- cadmium(II) sulfide (CdS) (#63): rev-vdW-DF2 volume 21.9 Å³ per atom [experimental value: CdS (F-43m): volume 24.81 Å³/atom (diffraction)]
- InZnScO4 (#160), biaxially strained by +0.5% in the (0001) plane: GGA-PBEsol volume 12.7 Å³ per atom
- Co4GeP (#187): GGA-PBE volume 11.0 Å³ per atom
- Al10FeTa (#149): PET-OMat-S (machine-learned potential) volume 15.4 Å³ per atom
- scandium tantalate (ScTaO4) (#7), pressure: 12 GPa: GGA-PBEsol volume 10.1 Å³ per atom
- HgCd4Se2Te3 (#44): Stillinger-Weber (force field) volume 31.3 Å³ per atom
- Nb2ZrPb3O9 (#35): GGA-PBE volume 14.0 Å³ per atom
- SnZnO2 (#99): rev-vdW-DF2 volume 17.3 Å³ per atom